First-principles data

L10 PtCo [No. 123] by PBEsol+SOC -> near-Fermi-level density of states (DOS, window half-width ≈ 0.2 eV) 1.157 states/eV per atom, maximum atom-resolved spin moment 1.792 μB, largest magnitude of the atomic orbital moment μL 0.088 μB [experiment: ordered moment = 1.7 μB (for Co, on a powder)]
B6NP4As [No. 156] by HSE -> a 3.128 Å, cell parameter along the c axis 15.51 Å, calculated density 3.507 g/cm3, average nearest-neighbor distance 1.873 Å, minimum distance from N to its nearest neighbors 1.597 Å, largest N–ligand distance in the first coordination shell 1.597 Å
BaP2O4H4 [No. 68], +1% [001] uniaxial strain by evGW0@r2SCAN -> computed energy gap 7.94 eV
SnAgBaNaS4 [No. 82] by WC -> hole eff. mass (directional harmonic avg.) 1.060 m_e
Ag2CoSiTe4 [I-42m], +0.8% biaxial strain in the (001) plane by mBEEF -> net magnetization 0.37 μ_B/atom
MnFeCo3Ni3 [P4mm] by WC (remark: doubtful: it includes the strain energy of another functional's geometry) -> formation energy -0.01 eV per atom
β-lead dioxide by r²SCAN -> formation energy -1.00 eV per atom [experiment: formation enthalpy = -277.4 kJ/mol, or -0.9584 eV/atom (plattnerite, 298.15 K)]
SnSrCu2Se4 [No. 121] by B3PW91 (remark: doubtful: it relaxed to a cell whose proportions differ from the given one's by over 8%) -> volume per atom 26.6 Å³ per atom
Al2ZnPt5 [No. 65] by TASK -> near-Fermi-level density of states (DOS, window half-width ≈ 0.2 eV) 0.153 states/eV per atom
Os2Er [No. 227] by PBEsol+U -> near-Fermi-level density of states (DOS, window half-width ≈ 0.2 eV) 0.988 states/eV per atom, spin polarisation in the vicinity of the Fermi level 3.27 %, maximum atom-resolved spin moment 3.013 μB
Pt5Cu [Cmmm] by r²SCAN -> spectral reflectance at 589 nm 75.62 %, optical constant n at 589 nm 2.090, absorption index k at 589 nm 4.974, optical constant n at 193 nm 1.397, absorption index k at 193 nm 1.333
chlorogermane (GeH3Cl) [No. 36], -2% (001) biaxial strain by r2SCAN+D3(BJ) -> volume per atom 15.5 Å³ per atom